Computed values

With DFT (PBE), we obtain for ordered Hf₀.₃₇₅Zr₀.₃₇₅Ti₀.₂₅O₂ in C2 (remark: doubtful) an electron effective mass of 4.75 m_e.
Calculations on ordered Mg₀.₅Zn₀.₅O in P3m1 (-0.8% uniaxial strain along [0001]) with DFT (PBE) yield an electron effective mass of 0.26 m_e.
With DFT (PBEsol), we obtain for Zn₃P₂ in Pn-3m (at 1.5 GPa) an atomic volume of 17 Å3/atom. Experimentally, Zn3P2 (P42/nmc) at ambient pressure has a volume of 18.59 Å³/atom (diffraction).
Calculations on ordered In₀.₂₅Ga₀.₇₅Se in P3m1 with PBE+D3 yield a heat of formation of -0.6 eV atom⁻¹.
Calculations on Hf₂WVO₈ in Cmmm (+2% biaxial strain in the (100) plane) with BLYP yield a total magnetic moment per atom of 0.3 μB/atom.
With PBE+D3(BJ), we obtain for CuC₅N₃H₄S in P2₁ (-1% biaxial strain in the (001) plane) a total energy per atom referenced to zero strain of 0.317 meV/atom and an avg. in-plane stress (+ = tension) of -0.342 GPa.
With mBJ, we obtain for Cu₃Ga₂AlO₆ in C2/m (remark: doubtful) a reciprocal of the direction-averaged inverse hole effective mass of 2.609 m_e.
With PET-OMat-S+D3(BJ) (machine-learned potential), we obtain for ordered ZrGe₀.₅Si₀.₅O₄ in I-4 (+1% biaxial strain in the (100) plane) a total energy per atom referenced to zero strain of 2.217 meV/atom and an avg. in-plane stress (+ = tension) of 3.385 GPa.
With DFT (PBE), we obtain for CoV₂ in Fm-3m (remark: without LO-TO splitting) a highest Γ-point phonon frequency of 253 cm⁻¹.
With DFT (PBEsol), we obtain for BaPbTi₂O₆ in I4mm a frequency of the lowest Γ-point optical mode (negative values denote imaginary frequencies) of 57.06 cm⁻¹, an average electronic part of the relative permittivity of 6.811, an orientationally averaged refractive index in the long-wavelength limit of 2.610 and a double refraction (ne − no) of -0.127.
Calculations on rutile VO₂ in P4₂/mnm (spins ferromagnetic) with r2SCAN meta-GGA yield a mean density of states in a window of roughly ±0.4 eV centred on EF of 0.467 states/eV per atom, a degree of spin polarisation around EF of 99.56 % and a maximum local spin moment of 1.128 μ_B.
Calculations on YTaO₄ in P2₁ (+2% biaxial strain in the (001) plane, other dimensions held) with DFT (PBEsol) (remark: doubtful) yield a total energy per atom referenced to zero strain of 12.67 meV/atom.